Computed values

1. SnGeSi2O8 (No. 35): RPBE+D3 hole effective mass (harmonic mean over directions) 1.435 mₑ
2. WSSe (No. 160), cell parameters taken from ReSSe: PBE+D3(BJ) calculated E_gap 0.93 eV [experiment: WSSe (R3m): optical gap 1.77 eV (film, 1 layer, 295 K, micro-photoluminescence peak)]
3. L12 TiPt3: PBEsol+SOC (remark: doubtful) density of electronic states g(E) within roughly 0.2 eV on either side of the Fermi level 0.343 states/eV per atom, mean Fermi velocity ⟨v_F⟩ 2.474 10⁵ m/s
4. V2SeTe3 (No. 164): DFT-PBE (remark: doubtful: it includes the strain energy of another functional's geometry) ΔE_f -0.37 eV atom⁻¹